| compound | symmetry | case | functional | remark | result | measured |
|---|---|---|---|---|---|---|
| In₇PAs₄Sb₂ | R3m | point defect V_As⁰ (site 3 of 4), 42-site supercell, all Δμ = 0 relative to the elemental phases | OFR2 | doubtful: it includes the strain energy of another functional's geometry | ΔEf 2.4 eV | - |
| Ga₂PdHf₆ | P6̄2m | (101̄0) surface, film 13.5 angstroms in thickness | DFT (LDA) | doubtful: it includes the strain energy of another functional's geometry | surface energy γ 2.4 J m⁻² | - |
| Pb₆S₂Te₃Se | C2 | - | DFT-PBEsol | doubtful: the cell and its end members may not have kept one structure | ΔE_mix vs. C2/m Pb₃SSe₂ and C2/m Pb₃STe₂ 5.704 meV/atom | - |
| LaRhGe | P63/mmc | - | hybrid DFT (HSE06) | - | average DOS within approximately ±0.2 eV of the Fermi level 0.755 states/eV per atom | - |
| HgCd₄S₃Te₂ | Cm | - | PET-OMat-S (machine-learned potential) | - | K0 44 GPa | - |
| hexagonal MnCoGe | P63/mmc | Au substituting for Mn, 1 in 12 | DFT-PBEsol | - | average DOS within approximately ±0.4 eV of the Fermi level 0.779 states/eV per atom; spin polarization near the Fermi level -12.91 %; net magnetic moment of the simulation cell (spin only) 32.05 μ_B; largest on-site spin moment 2.783 μ_B | - |
| AgIrRu₆ | P4/mmm | point defect Ir_Ag⁰, 32-atom supercell | DFT (r2SCAN) | - | average displacement of first-nearest-neighbor atoms away from the defect site -0.044 Å; maximum change in position of a host atom 0.049 Å | - |
| IrNi5PtAg | I212121 | - | DFT (r2SCAN) | - | average DOS within approximately ±0.4 eV of the Fermi level 1.009 states/eV per atom; spin polarization near the Fermi level -46.77 %; largest on-site spin moment 0.921 μ_B | - |
| anatase TiO₂ | I4₁/amd | (110) surface, film 4.0 angstroms in thickness | LAK | doubtful: it includes the strain energy of another functional's geometry | surface energy γ 1.9 J m⁻² | TiO2 (anatase, I41/amd): mean surface energy 0.7 J/m² |
| Mn3InGaAl | Pm | - | BEEF-vdW | - | average DOS within approximately ±0.4 eV of the Fermi level 0.647 states/eV per atom; spin polarization near the Fermi level -31.80 %; largest on-site spin moment 2.901 μ_B | - |
| Be₈PO₇ | Cc | mid pair | DFT (r2SCAN) | - | computed largest Eg near the Fermi energy 4.011 eV; computed energy separation between the highest filled and lowest empty states 1.115 eV | - |
| CoIrTi₆ | I4/mmm | - | DFT (r2SCAN) | - | total magnetic moment per atom 0.1 μB/atom | - |
| Al₂CrTi₃C₂ | P3m1 | - | DFT (r2SCAN) | - | average DOS within approximately ±0.4 eV of the Fermi level 0.458 states/eV per atom | - |
| Hf₂Cu₄Se₅S | Pm | - | DFT-PBEsol | - | median optical excitation energy 3.045 eV; ΔE_mix vs. P21/m Cu₂HfS₃ and P21/m Cu₂HfSe₃ 0.613 meV/atom | - |
| CuAg₃Co₃ | R3m | - | DFT (LDA) | doubtful: it includes the strain energy of another functional's geometry | formation energy 0.3 eV/atom | - |
| Cu₄MgP₂ | P4₂/mnm | (001) surface, film 7.4 angstroms in thickness | HSEsol | doubtful: it includes the strain energy of another functional's geometry | surface energy γ 1.0 J m⁻² | - |
| AlInAu₃ | P2₁/m | (010) surface, film 8.5 angstroms in thickness | DFT-PBEsol | - | surface energy γ 0.9 J m⁻² | - |
| SrCaGe | F-43m | - | DFT-PBEsol | - | volume per atom 33 A^3/atom | SrCaGe (Pnma): volume 30.77 Å³/atom (diffraction) |
| MgLa2MoO6 | R-3 | neutral La vacancy, 30-atom cell, from the pure elements | DFT (r2SCAN) | - | ΔEf 5.1 eV | - |
| W₅V₂C₂N₅ | P3m1 | point defect Ti_W (site 3 of 5), 20% Ti-doped | DFT (r2SCAN) | - | average DOS within approximately ±0.4 eV of the Fermi level 0.431 states/eV per atom | - |
| Al₆Pt₄Ba | P6̄m2 | point defect V_Al⁰ (11-fold site), 33-site supercell, all Δμ = 0 relative to the elemental phases | DFT (r2SCAN) | - | ΔEf 2.5 eV | - |
| Cu₂NiSr | R3̄m | (101̄0) surface, film 4.7 angstroms in thickness | DFT (r2SCAN) | - | average DOS within approximately ±0.2 eV of the Fermi level 0.490 states/eV per atom | - |
| Co₄Rh₂Ir | C2/m | (100) surface, film 8.5 angstroms in thickness | DFT-PBEsol | - | electron work function 4.7 eV | - |
| Ti₅HfC₃ | C2/m | point defect V_C⁰ (site 1 of 4), 36-atom supercell | HISS | - | average DOS within approximately ±0.4 eV of the Fermi level 0.422 states/eV per atom | - |
| Ti4FeRh | P4/mmm | (101) surface, 5.7 Å film | BEEF-vdW | - | average DOS within approximately ±0.2 eV of the Fermi level 1.086 states/eV per atom | - |
| MgZrAu6 | C2/m | neutral Au vacancy (next to 8 Au, 2 Mg and 2 Zr), 32-atom cell, from the pure elements | TM | doubtful: it includes the strain energy of another functional's geometry | ΔEf 1.6 eV | - |
| BiSn₃In | P2₁/m | (001) surface, film 8.7 angstroms in thickness | mBEEF | - | average DOS within approximately ±0.2 eV of the Fermi level 0.534 states/eV per atom | - |
| Pd₅Pt | P6̄m2 | (112̄0) surface, film 5.4 angstroms in thickness | r2SCAN+SOC | - | average DOS within approximately ±0.2 eV of the Fermi level 1.948 states/eV per atom | - |
| Ga₂Gd | P6/mmm | - | DFT-PBEsol | - | total magnetic moment per atom 2.4 μB/atom | - |
| Bi₂Se₃O₁₀ | C2/c | point defect Pb_Bi, site fraction 1/4 | DFT (r2SCAN) | - | net magnetic moment of the simulation cell (spin only) 1 μ_B; largest on-site spin moment 0.269 μ_B | - |
| Zr₃N₂S | P6₃/mmc | point defect V_S⁰, 48-site supercell, all Δμ = 0 relative to the elemental phases | DFT (LDA) | doubtful: it includes the strain energy of another functional's geometry | ΔEf 4.6 eV | - |
| In4TeSe2S | P2/m | - | SG4 | doubtful: it includes the strain energy of another functional's geometry | formation energy -0.4 eV/atom | - |